First-principles data

| formula | symmetry | functional | magnetization M [μB/atom] | experiment |
|---|---|---|---|---|
| La2SiF2 | P-3m1 | r2SCAN+rVV10 | 0.00 | - |
| PdTi7Si16O48 | P2 | r2SCANh | 0.00 | - |
| MgPb$_2$CaO$_6$ | No. 148 | r²SCAN | 0.00 | - |
| ScAgS$_2$ | No. 62 | r²SCAN | 0.00 | - |
| Hf3ZrO6 | Cmm2 | r²SCAN | 0.00 | - |
| MgInO$_4$B warwickite | - | r²SCAN | 0.00 | - |
| hexagonal Mn$_5$Ge$_3$ | No. 193 | revTPSS | 1.68 | net moment = 1.62 μB/atom (on a bulk sample) |
| InGe$_6$Se$_8$ | No. 148 | r2SCAN+rVV10 | 0.00 | - |
| AgPtW | No. 129 | r²SCAN | 0.00 | - |
| Al$_3$Ga$_2$Cu$_5$O$_{10}$ | No. 12 | r²SCAN | 0.00 | - |
| Li3ScCl6 | P63/mcm | r2SCAN+rVV10 | 0.00 | - |
| Ru$_2$Ta | No. 139 | r²SCAN | 0.00 | - |
| RaSi$_2$S$_5$ | No. 122 | r²SCAN | 0.00 | - |
| AlBe$_2$CuO$_4$ | No. 164 | r2SCAN+U | 0.00 | - |
| AlMg$_3$Te$_4$ | No. 10 | r²SCAN | 0.00 | - |
| Ca$_3$NTe | No. 221 | r²SCAN | 0.00 | - |